Simulation summary

Task: estimate the DFT (r2SCAN) result for Sb2BiBrI2 in P21 (remark: doubtful: it relaxed to a cell whose proportions differ from the given one's by over 8%).
Answer: volume 36.3 Å³/atom

Task: estimate the DFT (PBEsol) result for the (010) surface of NbVO5 in Cm (3.7 Å film).
Answer: ionization energy 6.86 eV

Q: What does rVV10 give for a vanadium substitutional on Mo in orthorhombic WMoSSe3 in Pmn2_1 (1 in 4)?
A: The computed widest gap near the Fermi level is 0.589 eV and the computed gap between filled and empty levels is 0.000 eV.

Task: estimate the DFT (PBE) result for a neutral Nb vacancy in monoclinic Ti2TaNbC4 in P2/m (32-atom cell).
Answer: mean outward shift of the defect site's first shell of neighbours 0.046 Å and largest shift of a host atom 0.081 Å

Q: What does DFT (PBEsol) give for the (110) surface of RuGe in Pm-3m (12.7 Å film)?
A: The mean distance to the nearest neighbour is 2.545 Å, the distance between the film's outermost nuclei is 10.85 Å and the shortest distance between two atoms is 2.482 Å.

Task: estimate the DFT (r2SCAN) result for the (100) surface of SrLaBi in I4/mmm (9.8 Å film).
Answer: density of states within about 0.2 eV of the Fermi level 0.934 states/eV per atom

Q: What does PET-MAD-S 1.6+D3(BJ) (machine-learned potential) give for monoclinic Ga2AlBP4 in Cm?
A: The formation energy is -0.42 eV/atom.

Task: estimate the DFT (PBEsol) result for a (11-20)-oriented trigonal ordered W0.5Mo0.5N surface in P3m1 (7.3 Å film).
Answer: work function 4.38 eV

Task: estimate the PW91 result for a (10-11)-oriented trigonal Li2HfN2 surface in P-3m1 (7.5 Å film).
Answer: ionization energy 2.99 eV

Q: What does rev-vdW-DF2 give for monoclinic Ge8S4Te3Se in Cm?
A: The hole mass (harmonic mean over directions) is 0.725 m_e and the energy of mixing from Ge2SSe and Ge2STe in the Pmc21 structure is 4.791 meV/atom.

Q: What does DFT-LDA give for rhombohedral Cd2Zn2Te3Se in R3m?
A: The bulk modulus is 51 GPa.

As measured, NaBiS2 (alloy, Fm-3m) has a band gap of 1.4 eV (nanostructure, optical absorption).
Q: What does HSE06+D3(BJ) give for a neutral Na vacancy in rhombohedral sodium bismuth sulfide in R-3m (28-atom cell)?
A: The computed widest gap near the Fermi level is 1.860 eV, the computed gap between filled and empty levels is 0.178 eV, the net spin moment of the cell is 1 μB and the largest spin moment on one atom is 0.048 μB.

Task: estimate the HSE06@PBE result for an isolated sheet of monoclinic Mo3S4Se2 in Cm (1 layer).
Answer: electron affinity 3.54 eV

Task: estimate the DFT (PBE) result for a Sb substitutional on Se in tetragonal ordered Mg0.5Hg0.5Se in P-4m2 (1 in 16).
Answer: substitution energy 2.25 eV

Q: What does PET-OMAD-S (machine-learned potential) give for trigonal Cd2HgS2Te in P3m1?
A: The bulk modulus is 51 GPa.

Q: What does WC give for CdZn2S3 in P3m1?
A: The computed widest gap near the Fermi level is 1.588 eV and the computed gap between filled and empty levels is 1.588 eV.

Task: estimate the r2SCAN+D3(BJ) result for a Bi substitutional on Ta in 1T-tantalum disulfide (25% Bi).
Answer: density of states within about 0.4 eV of the Fermi level 0.330 states/eV per atom

Q: What does PBE+D3(BJ) give for an isolated sheet of brucite MgH2O2 (2 layers)?
A: The height between the outermost atoms is 8.633 Å and the mean spacing of the layers is 4.622 Å.

Task: estimate the DFT (PBEsol) result for a neutral Mg-on-Zn antisite in MgZn3O4 in Pm-3m (32-atom cell, from the pure elements).
Answer: formation energy -2.90 eV

Task: estimate the PBE+D3(BJ) result for MgSn3O4 in Amm2.
Answer: formation energy -1.57 eV/atom

Q: What does DFT (PBEsol) give for an Al substitutional on Sn in rhombohedral ordered Si0.5Sn0.5 in R-3m (12.5% Al)?
A: The lattice constant a is 4.097 Å, the lattice constant c is 21.32 Å, the mean distance from the doped site to its 4 nearest neighbours is 2.556 Å and the change in volume per atom is -3.269 %.

Task: estimate the HSE06@PBE result for a (010)-oriented monoclinic Al2GeSiO7 surface in Cm (3.9 Å film).
Answer: electron affinity 4.14 eV

Experiment gives undoped SiC (15R, R3m) a band gap of 3.0 eV (indirect).
Q: What does SCAN give for neutral interstitial H in 15R-silicon carbide (40-atom cell)?
A: The computed widest gap near the Fermi level is 1.808 eV and the computed gap between filled and empty levels is 0.000 eV.

Experiment gives Si (Fd-3m) a volume of 20.02 Å³/atom (diffraction).
Q: What does r2SCAN+rVV10 give for bct silicon in I4/mmm?
A: The volume is 21.2 Å³/atom.

Task: estimate the SevenNet-0 (machine-learned potential) result for orthorhombic PbGeO4 in Cmmm.
Answer: formation energy -1.16 eV/atom

Task: estimate the DFT (PBE) result for CdZn3Se3Te in Pmm2.
Answer: lattice constant a 4.211 Å, lattice constant b 4.212 Å, lattice constant c 11.96 Å, density 5.266 g/cm³, mean distance to the nearest neighbour 2.548 Å and mean distance from Se to its 4 nearest neighbours 2.566 Å

When WN (phase not stated) is measured, the work function is 5 eV (capacitor top electrode material).
Task: estimate the DFT (PBE) result for the (11-20) surface of δ-WN in P-6m2 (8.5 Å film).
Answer: work function 4.45 eV

Task: estimate the r2SCAN+rVV10 result for the (010) surface of LiCoF4 in P21/c (4.8 Å film) (remark: not the ground state; doubtful: it includes the strain energy of another functional's geometry).
Answer: surface energy 0.65 J/m2

Experiment gives bulk Au (Fm-3m) a band gap of 0 eV (a metal, no gap).
Task: estimate the revPBE result for a (111)-oriented face-centered cubic gold surface (4.7 Å film).
Answer: computed band gap 0.00 eV

Q: What does DFT (PBE) give for a (001)-oriented monoclinic hafnium oxide surface (5.2 Å film)?
A: The ionization energy is 7.06 eV.

Measurements on NaF (Fm-3m) find a = 4.62 Å (298 K, x-ray diffraction).
Q: What does DFT (PBEsol) give for rocksalt sodium fluoride?
A: The lattice constant a is 4.632 Å.

Q: What does DFT (PBEsol) give for WTi2VO8 in C222?
A: The volume is 11.4 Å³/atom.